Calculated properties

Q: What does BLYP give for HfRuTi2O8 in P422 (remark: doubtful: it includes the strain energy of another functional's geometry)?
A: The ΔEf is -2.58 eV/atom.

Task: estimate the GGA-PBE result for BaSrZr2O6 in Amm2.
Answer: ΔEf -3.28 eV/atom

Q: What does GGA-PBEsol give for orthorhombic Al4 Ni3 Pt1 in Cmmm, #65?
A: The ΔEf is -0.75 eV/atom.

Q: What does GGA-PBE give for Sr3HfRuO7 in I4mm?
A: The ΔEf is -2.62 eV/atom.

Q: What does GGA-PBEsol give for Co3In2Te2 in R-3m (spins ferromagnetic)?
A: The ΔEf is 0.03 eV/atom.

Task: estimate the PBE+D3(BJ) result for orthorhombic ordered WS1.5Se0.5 in Pmm2, #25.
Answer: ΔEf -0.84 eV/atom

Q: What does GGA-PBEsol give for Ca2AlTaO6 in P4/mmm (remark: doubtful: it includes the strain energy of another functional's geometry)?
A: The ΔEf is -3.04 eV/atom.

Task: estimate the PBE+U result for tetragonal Cr1 Ir2 O6 in P4_2/mnm, #136.
Answer: ΔEf -1.58 eV/atom

Task: estimate the PET-OMat-S (machine-learned potential) result for hexagonal Cs1 La1 Se6 Ti2 in P-6m2, #187.
Answer: ΔEf -1.23 eV/atom

Task: estimate the PET-MAD-S 1.6 (machine-learned potential) result for monoclinic Al6 As2 P1 Sb3 in Pm, #6.
Answer: ΔEf -0.41 eV/atom

Q: What does r2SCAN+rVV10 give for tetragonal Na1 Nb1 O6 Sb2 in P4mm, #99 (remark: doubtful: it includes the strain energy of another functional's geometry)?
A: The ΔEf is -1.80 eV/atom.

Q: What does PBE+D3 give for SnO2 in P6222?
A: The ΔEf is -1.04 eV/atom.
Measurements on SnO2 (tetragonal, P42/mnm) find a formation enthalpy of -580.7 kJ/mol, or -2.006 eV/atom (298 K).

Q: What does r²SCAN give for cubic Ca3 O4 V1 in Pm-3m, #221?
A: The ΔEf is -2.90 eV/atom.

Q: What does PBE+U give for Eu2ErTaO6 in Fm-3m?
A: The ΔEf is -3.54 eV/atom.

Task: estimate the GGA-PBEsol result for cubic bismuth arsenide (BiAs) in F-43m, #216.
Answer: ΔEf 0.29 eV/atom

Q: What does GGA-PBE give for ScGaO3 in C2/m (remark: doubtful: it includes the strain energy of another functional's geometry)?
A: The ΔEf is -2.59 eV/atom.

Q: What does PET-MAD-S 1.6 (machine-learned potential) give for AgAlS2 in R3m?
A: The ΔEf is -0.85 eV/atom.

Task: estimate the GGA-PBE result for orthorhombic C2 Ge2 Nb1 Zr3 in Cmm2, #35.
Answer: ΔEf -0.09 eV/atom

Task: estimate the r²SCAN result for Ti2Ag in I4/mmm.
Answer: ΔEf -0.06 eV/atom
Measurements on it find a formation enthalpy of -6.901 kJ/mol (powder, direct synthesis calorimetry).

Task: estimate the MACE-MPA-0 (machine-learned potential) result for orthorhombic In3 P1 Sb2 in Cmcm, #63 (remark: doubtful: the cells may differ in a second way, such as a distortion that only some of them made, so their differences needn't come from the stated change).
Answer: ΔEf 0.01 eV/atom

Task: estimate the GGA-PBE result for VCo2Pb in Fm-3m.
Answer: ΔEf 0.29 eV/atom

Q: What does GGA-PBEsol give for cubic perovskite YAlO3 in Pm-3m?
A: The ΔEf is -3.31 eV/atom.
As measured, YAlO3 (perovskite, Pnma) has a formation enthalpy of -1813.4 kJ/mol (298 K).

Task: estimate the GGA-PBEsol result for Hf4AuAgAl6 in C2/m.
Answer: ΔEf -0.47 eV/atom

Task: estimate the SevenNet-l3i5 (machine-learned potential) result for cubic Ba2 O6 Ta1 Ti1 in Fm-3m, #225.
Answer: ΔEf -3.02 eV/atom

Q: What does GGA-PBEsol give for cubic perovskite CaMoO3 in Pm-3m?
A: The ΔEf is -2.40 eV/atom.
Experimentally, CaMoO3 (Pnma) has a formation enthalpy of -296 kcal/mol (298 K).

Task: estimate the LDA result for rock-salt strontium oxide.
Answer: ΔEf -3.12 eV/atom
In the lab, it shows a formation enthalpy of -592 kJ/mol, or -3.068 eV/atom (NaCl type, 298 K).

Q: What does GGA-PBE give for Ca2PbSnO6 in C2/m?
A: The ΔEf is -1.96 eV/atom.

Q: What does GGA-PBE give for monoclinic O6 Ru1 Sr2 Zr1 in C2/m, #12?
A: The ΔEf is -2.55 eV/atom.

Task: estimate the PBE+U result for tetragonal Al1 Ga2 Gd5 in I4/mcm, #140.
Answer: ΔEf -0.39 eV/atom

Task: estimate the PET-MAD-S 1.6 (machine-learned potential) result for SnBi2Se4 in Cccm.
Answer: ΔEf -0.35 eV/atom

Task: estimate the TPSS result for cubic PbHfO3 in Pm-3m.
Answer: ΔEf -2.60 eV/atom

Task: estimate the r²SCAN result for tetragonal Bi1 Cl6 K2 Li1 in P4/mmm, #123 (remark: doubtful: it includes the strain energy of another functional's geometry).
Answer: ΔEf -1.70 eV/atom